First-principles data

tetragonal Os₃PtAl₄ (P4/mmm, No. 123)
functional: r2SCAN meta-GGA
magnetic moment: 0.0 μB/atom

monoclinic GdMo₅O₈ (P2₁/c, No. 14)
functional: r2SCAN+U
magnetic moment: 0.0 μB/atom

zinc blende BeS (F-43m, No. 216)
functional: r2SCAN meta-GGA
magnetic moment: 0.0 μB/atom

monoclinic HfMoSb₄ (Cm, No. 8)
functional: HSE06 hybrid DFT
magnetic moment: 0.0 μB/atom

rhombohedral Sc₂GeTe (R3m, No. 160)
functional: r2SCAN+rVV10
magnetic moment: 0.0 μB/atom

monoclinic Ag₇Ga₅ (C2/m, No. 12)
functional: DFT (PBEsol)
magnetic moment: 0.0 μB/atom

orthorhombic Ag₂SbTe₃ (Immm, No. 71)
functional: r2SCAN+rVV10
magnetic moment: 0.0 μB/atom

orthopyroxene ZnSiO₃
functional: r2SCAN meta-GGA
magnetic moment: 0.0 μB/atom

tetragonal LiCuIn₂Se₄ (I-4, No. 82)
functional: r2SCAN meta-GGA
magnetic moment: 0.0 μB/atom

triclinic Ta₇Nb₈TlC₁₆ (P-1, No. 2)
functional: r2SCAN meta-GGA
magnetic moment: 0.0 μB/atom

monoclinic Sb₃AsTe₆ (Cm, No. 8)
functional: r2SCAN+D4
magnetic moment: 0.0 μB/atom

trigonal BaMg₇Zn₄O₁₂ (P3m1, No. 156)
functional: r2SCANh
magnetic moment: 0.0 μB/atom

orthorhombic Ba₄GaSbO₈ (Cmmm, No. 65)
functional: r2SCAN meta-GGA
magnetic moment: 0.0 μB/atom

rhombohedral Ca₄CoO₆ (R-3c, No. 167)
functional: r2SCAN+rVV10
remark: the magnetic order is undecided
magnetic moment: 0.0 μB/atom

InSb
functional: DFT (PBEsol)
magnetic moment: 0.0 μB/atom

cubic CaPd₃O₄ (Pm-3n, No. 223)
functional: r2SCAN meta-GGA
magnetic moment: 0.0 μB/atom

hexagonal Zr₂Ge (P-62m, No. 189)
functional: r2SCAN meta-GGA
magnetic moment: 0.0 μB/atom

MnAl₂O₄ spinel (Fd-3m, No. 227)
functional: r2SCAN meta-GGA
magnetic moment: 0.0 μB/atom

Dy2O2(CN2) (P-3m1)
functional: r2SCAN+rVV10
remark: 4f moments left out
magnetic moment: 0.0 μB/atom

cubic Th₃₁Hf (Pm-3m, No. 221)
functional: r2SCAN meta-GGA
magnetic moment: 0.0 μB/atom

MnNi6Al (P4/mmm)
functional: r2SCAN meta-GGA
magnetic moment: 0.8 μB/atom
measured: Mn0.5Al0.5Ni3 (alloy, Pm-3m): saturation moment per atom 0.465 μB (Spontaneous magnetisation extrapolated to 0 K)

rhombohedral Rb₂AuCd (R3m, No. 160)
functional: r2SCAN+rVV10
magnetic moment: 0.0 μB/atom

cubic Pt₆CuSn (Fm-3m, No. 225)
functional: r2SCAN meta-GGA
magnetic moment: 0.0 μB/atom

orthorhombic Zn₂SnO₄ (Pbam, No. 55)
functional: r2SCAN+rVV10
magnetic moment: 0.0 μB/atom

orthorhombic SrCoAl₄ (Cmcm, No. 63)
functional: r2SCAN meta-GGA
magnetic moment: 0.0 μB/atom

tetragonal Ag₈Cu₈Hg₇MnGe₈S₃₂ (I-4, No. 82)
functional: r2SCAN meta-GGA
remark: the magnetic order is undecided
magnetic moment: 0.1 μB/atom

cubic CrMnCoSi (F-43m, No. 216)
functional: r2SCAN meta-GGA
magnetic moment: 0.5 μB/atom

cubic PoO₂ (Fm-3m, No. 225)
functional: HSE06 hybrid DFT
magnetic moment: 0.0 μB/atom

Sm2Zr2O7 (Fd-3m)
functional: r2SCAN meta-GGA
remark: 4f moments left out
magnetic moment: 0.0 μB/atom

Ca2BN2F (Pnma)
functional: r2SCAN meta-GGA
magnetic moment: 0.0 μB/atom

Ba2CdO3 (Immm)
functional: r2SCAN meta-GGA
magnetic moment: 0.0 μB/atom

chalcopyrite AgInS₂
functional: HSE06+D3
magnetic moment: 0.0 μB/atom